Calculated properties

| compound | symmetry | observed | method | result |
|---|---|---|---|---|
| GaAlS3 | Cc | - | HSE06 | computed least direct gap 3.43 eV |
| orthorhombic Pb$_{3}$BiO$_{4}$I | Cmcm, no. 63 | - | HSE06+D3 | computed band gap 2.37 eV |
| orthorhombic Y$_{3}$Cu$_{4}$Ge$_{4}$ | Immm, no. 71 | - | r2SCAN | formation energy -0.70 eV/atom |
| ilmenite-type TiSnO3 | R-3 | band gap 1.82 eV (powder, diffuse reflectance) | HSE06+D3 | computed band gap 1.71 eV |
| monoclinic Li$_{2}$TeO$_{4}$ | P2$_{1}$/c, no. 14 | Li2TeO4 (P4122): volume 10.82 Å³/atom (diffraction) | r2SCAN | volume 10.4 Å³/atom |
| spinel CuIr$_{2}$S$_{4}$ | - | - | r2SCAN | shear modulus 50 GPa; Young's modulus 133 GPa |
| rhombohedral UO$_{2}$F$_{2}$ | R$\bar{3}$m, no. 166 | volume 16.03 Å³/atom (diffraction) | r²SCAN+rVV10 | volume 15.3 Å³/atom |
| electron-doped CN/Si$_{1}$Ge$_{1}$/H (n$_{s}$ = 1.5×10¹³ cm⁻²) | - | - | r2SCAN | Stark shift of the gap -53 meV; gate voltage -1.85 V; capacitance-equivalent thickness 1.71 nm |
| HfO2: monoclinic HfO2 with 1 Al and 1 N added, and 1 Hf and 2 O removed, in charge state −2, structure 0b7e28 | - | - | PBEsol | energy from the start -0.35 eV |
| slab of rhodium on ruthenium on iridium (111) subjected to +2 percent strain at 50 °C | - | - | RPBE | d-band centre -1.70 eV; lowest exchange energy with the second layer 0.46 eV; CO adsorption energy -1.56 eV |
| orthorhombic TaOF$_{3}$ | Cmcm, no. 63 | - | r²SCAN+rVV10 | hole self-trapping energy 0.83 eV; depth of the self-trapped hole's level 2.75 eV |
| cubic AlF$_{3}$ | Pm$\bar{3}$m, no. 221 | - | r²SCAN+rVV10 | net magnetic moment 0.00 μB/atom |
| ZrO2: monoclinic ZrO2 with 1 H added, in charge state +1, structure c8299c | - | - | PBEsol | energy from the start -0.69 eV |
| tetragonal LiYO$_{2}$ | - | - | HSE06 | computed least direct gap 5.95 eV |
| HfCl | R-3m | - | r²SCAN+rVV10 | net magnetic moment 0.00 μB/atom |
| orthorhombic LiAlTe$_{2}$ | Pnma, no. 62 | - | r²SCAN+rVV10 | net magnetic moment 0.00 μB/atom |